Computed values

DFT (PBEsol) run on CoNiAl2 [P4/mmm] finished: formation energy per atom = -0.63 eV atom⁻¹
EAM (force field) run on Ti2Co3Al3 [R3m] finished: softest optical mode frequency at q = 0 (negative if unstable) = 48.66 cm-1
r2SCAN+rVV10 run on MgCuP [Pnma], neutral missing Mg atom (VMg), 24-atom host supercell, chemical potentials taken from the elemental phases (remark: doubtful: it includes the strain energy of another functional's geometry) finished: formation enthalpy = 1.81 eV
PET-MAD-S 1.6 (machine-learned potential) run on Ta2VSi6 [C222] finished: mean atomic volume = 13.7 A^3/atom
DFT (PBE) run on SnPb2Ge3Se6, two-dimensional (2D) nanosheet finished: formation energy per atom = -0.31 eV atom⁻¹
PBE+D3(BJ) run on TaSnTe4 [P2/m] finished: average interlayer spacing = 6.273 Å
DFT (PBE) run on YScInN3 [Imm2], (010) surface, 9.5 Å film finished: surface energy γ = 0.87 J/m2
DFT (PBEsol) run on B2 PdIn finished: mean atomic volume = 17.1 A^3/atom
rev-vdW-DF2 run on CoNiBr4 [C2/m], two-dimensional (2D) nanosheet, 2-layer finished: total magnetic moment per atom = 0.81 Bohr magnetons per atom
hybrid DFT (HSE06) run on Al6As5P [P31m], (10-10)-oriented surface, 18.1 Å thick film finished: conduction band minimum below the vacuum level = 3.61 eV
DFT (PBE) run on face-centered cubic palladium, (001)-oriented surface, 5.9 Å thick film finished: DOS near EF (about ±0.2 eV) = 2.361 states/eV per atom
DFT (PBEsol) run on chalcopyrite AgAlSe2 [I-42d], neutral Se interstitial, 32-atom cell, from the pure elements finished: formation enthalpy = 1.58 eV
PET-OMat-S (machine-learned potential) run on phenacite-type germanium nitride, C incorporated on the N sublattice (CN) (site 1 of 2), 1/16 substitution finished: energy of substitution = 2.48 eV
PW91 run on HfMoAs4 [Cm], Zn incorporated on the As sublattice (ZnAs) (next to 3 As, 2 Hf and 3 Mo), 1/24 substitution (remark: doubtful: it includes the strain energy of another functional's geometry) finished: energy of substitution = 0.84 eV
DFT (r2SCAN) run on W2C (ditungsten carbide) [Pbcn], neutral missing C atom (VC), 24-atom supercell finished: DOS near EF (about ±0.4 eV) = 0.452 states/eV per atom
PET-MAD-S 1.6 (machine-learned potential) run on 4H-germanium, neutral monovacancy (VGe) (site 2 of 2), 32-atom host supercell, chemical potentials taken from the elemental phases finished: formation enthalpy = 2.49 eV
DFT (PBE) run on 211 MAX phase Nb2AlC finished: cell length a = 3.112 Å, cell length c = 13.93 Å; vs observed: a = 3.107, c = 13.888 Å (X-ray diffraction)
DFT (PBE) run on Al2NP [P3m1], (11-20)-oriented surface, 6.9 Å thick film finished: conduction band minimum below the vacuum level = 3.74 eV
DFT (LDA) run on KMo2AgC2 [P-6m2], neutral missing Ag atom (VAg), 24-atom host supercell, chemical potentials taken from the elemental phases (remark: doubtful: it includes the strain energy of another functional's geometry) finished: formation enthalpy = 1.59 eV
DFT (PBE) run on PdPb2 [I4/mcm], (100)-oriented surface, 10.5 Å thick film finished: DOS near EF (about ±0.2 eV) = 0.653 states/eV per atom
DFT (LDA) run on TaNbWSe2S4 [Cm] (remark: doubtful: it includes the strain energy of another functional's geometry) finished: formation energy referenced to the Cm phases of TaNbWS6 and TaNbWSe6 = 8.885 meV/atom
DFT (LDA) run on Zr3Si [P4_2/n], (110)-oriented surface, 7.7 Å thick film finished: workfunction = 3.67 eV
DFT (PBE) run on In2GaP3 [Cmc21] finished: mass per unit volume = 4.448 g/cm³, mean nearest-neighbour distance = 2.450 Å, cell length a = 12.29 Å, b = 7.095 Å, cell length c = 6.720 Å, average distance between Ga and its 4 nearest neighbours = 2.394 Å
PBEsol+D3 run on monoclinic InSe [C2/m], sheet, 3 layers finished: theoretical band gap = 1.29 eV; vs observed: InSe (gamma, layered, R3m): optical gap 1.9 eV (few layers, 2 layers, photoluminescence)
DFT (PBE) run on In4AlAs2Sb3 [R3m], (11-20)-oriented surface, 6.8 Å thick film finished: surface energy γ = 0.42 J/m2
DFT (LDA) run on alpha-cristobalite SiO2 [P41212], (001) surface, 10.6 Å film finished: conduction band minimum below the vacuum level = 3.89 eV; vs observed: SiO2 (amorphous): electron affinity 0.9 eV (300 K, approximate)
WC run on Cd3ZnSSe3 [Cm], (010)-oriented surface, 6.2 Å thick film finished: VBM depth below vacuum = 5.95 eV
DFT (PBEsol) run on HfMoN2 [P-6m2], (11-20)-oriented surface, 7.4 Å thick film finished: workfunction = 3.97 eV
PET-OMAD-S (machine-learned potential) run on ordered Hf0.5Zr1.5Ga [Fmm2] finished: B0 = 103 GPa
DFT (r2SCAN) run on ordered Ga0.75In0.25N [Cm], (010)-oriented surface, 8.3 Å thick film finished: conduction band minimum below the vacuum level = 4.42 eV
DFT (LDA) run on ordered Mg0.5Zn0.5O [P3m1], Ga incorporated on the Zn sublattice (GaZn) (site 3 of 3), with 16.7% gallium (remark: doubtful) finished: total magnetic moment per cell = 0.126 μ_B, maximum spin magnetic moment on a single atom = 0.050 μ_B
PBE0 run on MoSSe [P-3m1], neutral missing Se atom (VSe), 24-atom supercell finished: theoretical widest band gap in the vicinity of the Fermi level = 1.282 eV, theoretical gap between the highest occupied and lowest unoccupied levels = 1.282 eV, total magnetic moment per cell = 0.005 μ_B, maximum spin magnetic moment on a single atom = 0.004 μ_B; vs observed: MoSSe (P3m1): band gap 1.96 eV (film, 1 layer, 13 K, scanning tunnelling spectroscopy)